{"compound": "cubic AuBiCa₂", "space_group": "Fm3̄m", "system": "ε_biax = -0.75% in the (001) plane", "method": "SOGGA", "remark": "without LO-TO splitting", "highest-frequency Γ mode without LO–TO splitting [cm-1]": 183}
{"compound": "rhombohedral F₃Mo", "space_group": "R3̄c", "method": "LDA", "remark": "not the ground state; doubtful: it relaxed to a cell whose proportions differ from the given one's by over 8%", "atomic volume [Å³/atom]": 12.6, "measured": "volume = 14.10 Å³/atom (diffraction)"}
{"compound": "rhombohedral H₄OY₂", "space_group": "R3̄m", "method": "r2SCAN-L", "atomic volume [Å³/atom]": 9.7}
{"compound": "tetragonal CaMg₃Sr₂", "space_group": "P4/mmm", "method": "PBEsol", "atomic volume [Å³/atom]": 33.6}